Calculated properties

According to SevenNet-l3i5+D3(BJ) (machine-learned potential), monoclinic Sn$_{2}$HfSSe$_{5}$ (space group Cm) has a bulk modulus of 32 GPa.
According to HSE06@PBE, trigonal Al$_{3}$PAs$_{2}$ (space group P3m1) has a calculated widest band gap in the vicinity of the Fermi level of 2.060 eV and a calculated energy separation between the highest filled and lowest empty states of 2.060 eV.
According to DFT (PBE), a neutral H interstitial in Sn2GeSi5 (space group Pmm2) (32-atom cell, from the pure elements) (remark: doubtful: it includes the strain energy of another functional's geometry) has a formation enthalpy of 1.5 eV.
At the r2SCAN meta-GGA level, a (001) film of Ca2CuO3 (about 12 Å thick, with Mg for the outermost Ca) shows a work function of 4.0 eV.
According to DFT (PBE), a (100) film of Pt2GeSi (about 7 Å thick ({110} on the underlying tetragonal axes), with Ta for the outermost Ge) has a work function of 4.6 eV.
According to DFT (PBEsol), the neutral point defect Ag$_{Cd}$ in β′-CdAg (32-atom supercell, Ag-rich conditions) has a formation enthalpy of 0.0 eV.
According to PBE+D3, CdZn3O4 (space group R3m) (remark: doubtful: it includes the strain energy of another functional's geometry) has an E$_{form}$ of -1.3 eV/atom.
At the HSE06@PBE level, a 2D form of 1T-hafnium(IV) selenide (space group P$\bar{3}$m1) (4-layer) shows a calculated minimum direct band gap of 2.327 eV. When bulk HfSe2 (1T, P-3m1) is measured, the smallest direct gap is 2.02 eV (reflectivity).
At the DFT (PBEsol) level, orthorhombic ordered K$_{0.5}$Na$_{0.5}$Al$_{0.5}$Ga$_{0.5}$Te$_{2}$ (space group I222) shows an electron effective mass m* of 0.26 m₀.
At the DFT (PBE) level, CuAu-ordered GaAlN2 (space group P-4m2) shows a calculated widest band gap in the vicinity of the Fermi level of 2.653 eV and a calculated energy separation between the highest filled and lowest empty states of 2.653 eV.
According to DFT-LDA, the point defect Bi$_{Sn}$ (site 3 of 5) in monoclinic Sn$_{5}$Si$_{9}$ (space group Cm) (substitution level 1/15) has a density of electronic states g(E) within roughly 0.4 eV on either side of the Fermi level of 0.126 states/eV per atom.
At the DFT-LDA level, cubic ReSTe (space group F$\bar{4}$3m) shows a calculated band gap E$_{g}$ of 0.0 eV.
At the r2SCAN meta-GGA level, the (010) surface of ScIn2Cu3O6 (space group C2/m) (14.8 Å film) shows an ionization potential of 4.3 eV.
At the PET-OMat-S (machine-learned potential) level, Ga2AlPAs2 (space group I-4m2) shows an average volume per atom of 23 Å^3/atom.
According to MACE-MPA-0 (machine-learned potential), a (110) slab of tetragonal ZnPtZr$_{2}$ (space group P4mm) (4.7-Å-thick slab) has a surface energy of 1.2 J/m².
At the DFT (PBE) level, the (010) surface of Zr3WRu2Si3 (space group Amm2) (11.9 Å film) shows an average nearest-neighbour interatomic distance of 2.576 Å, a geometric slab thickness excluding atomic radii of 10.48 Å and a minimum nearest-neighbour distance of 2.408 Å.
At the DFT-LDA level, the point defect Sb$_{Se}$ in a sheet of platinum(IV) selenide (12.5% Sb substitution) (remark: doubtful) shows a work function of 5.7 eV.
At the DFT (PBE) level, a (110) slab of cubic Cu$_{3}$Co (space group Fm$\bar{3}$m) (4.1-Å-thick slab) shows a surface energy of 1.5 J/m².
According to r2SCAN meta-GGA, a (010) slab of orthorhombic Ag$_{2}$Na$_{3}$Cl$_{5}$ (space group Immm) (11.0-Å-thick slab) has an ionization potential of 5.6 eV.
According to DFT (PBEsol), a (11$\bar{2}$0) slab of hexagonal Co$_{3}$Ge$_{2}$ (space group P$\bar{6}$m2) (5.8-Å-thick slab) has an average nearest-neighbour interatomic distance of 2.353 Å, a geometric slab thickness excluding atomic radii of 4.266 Å and a minimum nearest-neighbour distance of 2.272 Å.
At the DFT (PBE) level, C substituting for N (site 2 of 3) in B4N3P (space group Cm) (1 in 15) (remark: doubtful: it includes the strain energy of another functional's geometry) shows a substitution energy E$_{sub}$ of 1.9 eV.
According to DFT (PBEsol), a (001) slab of orthorhombic indium monochloride (space group Cmcm) (6.7-Å-thick slab) has a surface energy of 0.2 J/m².
According to PBE+D3(BJ), Sb substituting for V (next to 6 S) in W2V2S7Se (space group Pm) (1 in 4) has a density of electronic states g(E) within roughly 0.4 eV on either side of the Fermi level of 0.407 states/eV per atom.
According to r2SCAN meta-GGA, a (010) slab of orthorhombic cadmium monoantimonide (space group Pbca) (8.4-Å-thick slab) has an ionization potential of 4.7 eV.
At the DFT (PBEsol) level, rhombohedral NiPtTe$_{2}$ (space group R3m) shows a density of electronic states g(E) within roughly 0.4 eV on either side of the Fermi level of 0.500 states/eV per atom.
According to TPSS, a (11$\bar{2}$0) slab of trigonal ordered Mg$_{0.75}$Zn$_{0.25}$O (space group P3m1) (8.0-Å-thick slab) has an ionization potential of 5.2 eV.
According to DFT (PBE), a (001) slab of orthorhombic CaSrSi (space group Pnma) (9.1-Å-thick slab) has an average nearest-neighbour interatomic distance of 3.038 Å, a geometric slab thickness excluding atomic radii of 7.673 Å and a minimum nearest-neighbour distance of 2.969 Å.
At the HSE06@PBE level, a (11$\bar{2}$0) slab of hexagonal calcium hydride chloride (space group P6$_{3}$/mmc) (3.8-Å-thick slab) shows a calculated band gap E$_{g}$ of 4.6 eV.
At the DFT (PBEsol) level, tetragonal LaSiGeTaO$_{8}$ (space group I$\bar{4}$m2) shows an electron effective mass m* of 0.62 m₀.
According to MACE-MPA-0+D3(BJ) (machine-learned potential), orthorhombic ZrSi$_{2}$O$_{6}$ (space group C222) has an average volume per atom of 17 Å^3/atom.
According to GW (G₀W₀@PBEsol), CaY2Te2Se2 (space group P2/m) has a calculated band gap E$_{g}$ of 1.9 eV.
At the DFT (PBE) level, the neutral point defect Mo$_{Se}$ (site 5 of 7) in trigonal ordered W$_{0.75}$Mo$_{0.25}$Se$_{1.75}$Te$_{0.25}$ (space group P3m1) (calculated in a cell of 36 atoms) shows a total spin magnetic moment of the cell of 2 Bohr magnetons and a maximum local spin moment of 1.915 Bohr magnetons.